[DFT (r2SCAN)] Sc2ZrNiCu2Ga3 in Ima2, No. 46: near-Fermi-level density of states (DOS, window half-width ≈ 0.4 eV) = 0.452 states/eV per atom, relative energy vs. Amm2 ordering = -2.217 meV per atom
[MS1] FeGa4 in P4/mmm, No. 123: near-Fermi-level density of states (DOS, window half-width ≈ 0.4 eV) = 0.424 states/eV per atom, near-EF spin polarization = -4.53 %, largest local spin magnetic moment μ_spin = 2.073 μB
[HSEsol] FeCo10Ni in Pmm2, No. 25, 20 GPa: near-Fermi-level density of states (DOS, window half-width ≈ 0.4 eV) = 0.306 states/eV per atom, near-EF spin polarization = -38.26 %, largest local spin magnetic moment μ_spin = 3.024 μB
[v2-sregTM] Cr2Ru5Rh5 in P4mm, No. 99, P4mm-ordered, unlike-pair fraction 62%: near-Fermi-level density of states (DOS, window half-width ≈ 0.4 eV) = 1.135 states/eV per atom
[DFT (r2SCAN)] CoPt12Ni3 in P4/mmm, No. 123: near-Fermi-level density of states (DOS, window half-width ≈ 0.4 eV) = 1.089 states/eV per atom, near-EF spin polarization = -36.63 %, largest local spin magnetic moment μ_spin = 2.236 μB
[DFT (r2SCAN)] IrCo2Ni8 in C2/m, No. 12, uniaxial [010] strain of -3%, laterally clamped: near-Fermi-level density of states (DOS, window half-width ≈ 0.4 eV) = 0.981 states/eV per atom, near-EF spin polarization = -62.60 %, largest local spin magnetic moment μ_spin = 1.946 μB
[hybrid DFT (HSE06)] Sn9Si2C in P3m1: near-Fermi-level density of states (DOS, window half-width ≈ 0.4 eV) = 0.139 states/eV per atom
[PBEsol+SOC] MnN in I4/mmm, No. 139, (100) in-plane biaxial strain of -2%: near-Fermi-level density of states (DOS, window half-width ≈ 0.4 eV) = 0.598 states/eV per atom, largest local spin magnetic moment μ_spin = 2.780 μB, maximum on-site orbital magnetic moment (absolute value) = 0.003 μB; vs lab value: unstrained MnN (theta-MnN, tetragonally distorted NaCl type, I4/mmm): ordered moment 3.3 μB (for Mn, 300 K, neutron powder diffraction)
[hybrid DFT (HSE06)] AgAlSe2 in Amm2, No. 38: near-Fermi-level density of states (DOS, window half-width ≈ 0.4 eV) = 0.077 states/eV per atom
[hybrid DFT (HSE06)] NpSn3 in P4/mmm, No. 123, (100) in-plane biaxial strain of +1.5%: near-Fermi-level density of states (DOS, window half-width ≈ 0.4 eV) = 0.431 states/eV per atom, largest local spin magnetic moment μ_spin = 3.830 μB; vs lab value: unstrained NpSn3 (Pm-3m): ordered moment 0.28 μB (for Np)
[DFT-PBEsol] Mn5Ga2Ge in I-4m2, No. 119, (001) in-plane biaxial strain of -2% (remark: not the ground state): near-Fermi-level density of states (DOS, window half-width ≈ 0.4 eV) = 1.045 states/eV per atom, largest local spin magnetic moment μ_spin = 2.413 μB, strain energy = 3.929 meV per atom, mean in-plane normal stress in the tension-positive convention = -3.063 GPa
[DFT (r2SCAN)] Gd9ZnGa2 in Cmmm, No. 65: near-Fermi-level density of states (DOS, window half-width ≈ 0.4 eV) = 0.763 states/eV per atom, near-EF spin polarization = 26.80 %, VRH shear modulus G = 26.03 GPa, polycrystalline Young's modulus (Hill) = 65.91 GPa, largest local spin magnetic moment μ_spin = 8.077 μB, ν_VRH = 0.266
[DFT (LDA)] MnNiZn6 in I4/mmm, No. 139: near-Fermi-level density of states (DOS, window half-width ≈ 0.4 eV) = 0.413 states/eV per atom, largest local spin magnetic moment μ_spin = 2.385 μB
[DFT (LDA)] NiCu10Al3 in P3m1, No. 156, 4 GPa (remark: doubtful): near-Fermi-level density of states (DOS, window half-width ≈ 0.4 eV) = 0.401 states/eV per atom
[rev-vdW-DF2] ordered TaSe0.25S2.75 in Pm, No. 6, (010) in-plane biaxial strain of +2%: near-Fermi-level density of states (DOS, window half-width ≈ 0.4 eV) = 0.210 states/eV per atom, strain energy = 4.943 meV per atom, mean in-plane normal stress in the tension-positive convention = 1.945 GPa
[DFT (r2SCAN)] Sc2FeZn4Ge2 in I4/mmm, No. 139, ↑↓↑↓ spin stacking of (001) planes: near-Fermi-level density of states (DOS, window half-width ≈ 0.4 eV) = 0.342 states/eV per atom, largest local spin magnetic moment μ_spin = 2.556 μB, E − EFM (reference started ferromagnetic) = -4.56 meV per Fe atom